Computed values

DFT (PBEsol) run on monoclinic LaTaO4, -1.5% uniaxial strain along [100] finished: average volume per atom = 13.3 Å³ per atom; vs experiment: unstrained LaTaO4 (P21/c): volume 13.59 Å³/atom (diffraction)
MACE-MPA-0 (machine-learned potential) run on Pt5NiGe3Si (Amm2, #38) finished: average volume per atom = 15.7 Å³ per atom
DFT (PBEsol) run on GaAlAsSb (R3m, #160), -2% biaxial strain in the (10-10) plane finished: average volume per atom = 25.1 Å³ per atom
PBE+D3(BJ) run on ordered AlAs0.8Sb0.2 (I-4m2, #119) finished: average volume per atom = 24.0 Å³ per atom
DFT (PBEsol) run on omega-WB2, at 8 GPa finished: average volume per atom = 8.9 Å³ per atom; vs experiment: WB2 (P63/mmc) at ambient pressure: volume 8.91 Å³/atom (diffraction)
MEAM (force field) run on TiN, at 6 GPa finished: average volume per atom = 9.3 Å³ per atom; vs experiment: TiN (Fm-3m) at ambient pressure: volume 9.51 Å³/atom (diffraction)
PET-OMat-S (machine-learned potential) run on ordered Mg0.125Zn0.875O (Pm, #6), -1.6% uniaxial strain along [010] finished: average volume per atom = 12.3 Å³ per atom
SevenNet-0 (machine-learned potential) run on K2NiF4-type Sr2SnO4 (I4/mmm, #139) finished: average volume per atom = 15.4 Å³ per atom
DFT (PBE) run on Ru3Rh (Pm-3m, #221), +2% biaxial strain in the (110) plane finished: average volume per atom = 14.3 Å³ per atom
PBE+D3(BJ) run on stannite Cu2CdSnS4 (I-42m, #121) finished: average volume per atom = 21.2 Å³ per atom
RPBE run on PbNi3SnS2 (R-3m, #166) finished: average volume per atom = 18.4 Å³ per atom
DFT (LDA) run on Ba2TaIrO6 (P4/mmm, #123), +1.5% biaxial strain in the (001) plane finished: average volume per atom = 13.3 Å³ per atom
SevenNet-0 (machine-learned potential) run on Nb2CN (R-3m, #166), -1% biaxial strain in the (10-10) plane finished: average volume per atom = 11.2 Å³ per atom
MACE-MPA-0 (machine-learned potential) run on LaNdCuO4 (I4mm, #107), -1.6% uniaxial strain along [110] finished: average volume per atom = 14.2 Å³ per atom
GFN1-xTB (tight binding) run on In4NAs3 (Cmmm, #65) finished: average volume per atom = 17.8 Å³ per atom
SevenNet-l3i5 (machine-learned potential) run on Mg14AlSb (P-6m2, #187), -1.2% biaxial strain in the (10-10) plane finished: average volume per atom = 22.3 Å³ per atom
DFT (PBEsol) run on NbAs (Fm-3m) finished: average volume per atom = 17.7 Å³ per atom; vs experiment: NbAs (I41md): volume 17.39 Å³/atom (diffraction)
PBE+U run on NaLa4MnO8 (Cmmm, #65) finished: average volume per atom = 14.3 Å³ per atom
DFT (PBEsol) run on ordered Si0.5Ge0.5 (Pm, #6), -1% uniaxial strain along [001] finished: average volume per atom = 21.3 Å³ per atom
DFT (PBE) run on InSbSe3 (Immm) finished: average volume per atom = 26.1 Å³ per atom
DFT (PBEsol) run on ZnCo2S4 (Fd-3m, #227), -1.2% biaxial strain in the (110) plane finished: average volume per atom = 15.0 Å³ per atom
DFT (PBEsol) run on TiNiSi2 (Pmn21, #31), +1.6% biaxial strain in the (001) plane finished: average volume per atom = 13.0 Å³ per atom
DFT (PBEsol) run on In6AlAs7 (I-4m2, #119) finished: average volume per atom = 27.4 Å³ per atom
DFT (PBEsol) run on ordered Si0.5Sn0.5 (Cm, #8), +1% biaxial strain in the (001) plane finished: average volume per atom = 27.0 Å³ per atom
DFT (PBE) run on Mo2Ag2Cu (I4mm, #107) finished: average volume per atom = 15.6 Å³ per atom
PET-OMat-S (machine-learned potential) run on TaOTe (Pmn21, #31) finished: average volume per atom = 18.1 Å³ per atom
MACE-MPA-0 (machine-learned potential) run on LaB6 (Pm-3m, #221) finished: average volume per atom = 10.4 Å³ per atom; vs experiment: volume 10.26 Å³/atom (diffraction)
PET-OMat-S (machine-learned potential) run on SrNbO3 (P4/mbm, #127), +0.8% uniaxial strain along [001] finished: average volume per atom = 13.6 Å³ per atom; vs experiment: unstrained SrNbO3 (Pnma): volume 13.07 Å³/atom (diffraction)
PET-OMat-S (machine-learned potential) run on K2Li2TeSe3 (P3m1), at 0.5 GPa finished: average volume per atom = 29.0 Å³ per atom
DFT (LDA) run on CuSnO2 (P4mm), +3% uniaxial strain along [100] finished: average volume per atom = 14.6 Å³ per atom
MACE-MPA-0 (machine-learned potential) run on Si2P2O (Cmc21), -2% biaxial strain in the (001) plane finished: average volume per atom = 18.3 Å³ per atom
SevenNet-0+D3(BJ) (machine-learned potential) run on AlB3N4 (Imm2, #44), at 1 GPa finished: average volume per atom = 9.4 Å³ per atom